Benchmark for AgGaO2 (Pna21)

Band gap
- calculated, B1WC: 1.57 eV
- calculated, optB86b-vdW: 0.33 eV
- calculated, PBEsol with ACBN0's U's: 1.62 eV
- calculated, mBJ: 1.85 eV
- calculated, DD-r2SCANH with spin-orbit coupling: 2.44 eV
- calculated, PBEsol: 0.23 eV
- calculated, LDA: 0.23 eV
- calculated, r2SCAN: 0.72 eV
- calculated, EV93: 0.74 eV
- calculated, WC: 0.23 eV
- calculated, PBE: 0.28 eV
- calculated, r2SCANh: 1.57 eV
- calculated, HSE06: 1.86 eV
- calculated, TM: 0.31 eV
- lab: 2.1 eV (β)
- lab: 2.19 eV (powder)
- lab: 2.18 eV (β, cristobalite structure)
- lab: 2.2 eV (powder)

Volume
- calculated, HSE06: 13.81 Å³/atom
- calculated, PBE: 14.21 Å³/atom
- calculated, PET-OMat-S (machine-learned potential): 14.22 Å³/atom
- calculated, PET-MAD-S 1.6 (machine-learned potential): 13.58 Å³/atom
- calculated, SevenNet-0 (machine-learned potential): 14.2 Å³/atom
- calculated, r2SCANh: 13.56 Å³/atom
- calculated, r2SCAN+rVV10: 13.4 Å³/atom
- calculated, r2SCAN: 13.63 Å³/atom
- calculated, PBEsol: 13.42 Å³/atom
- lab: 13.59 Å³/atom (293 K, diffraction)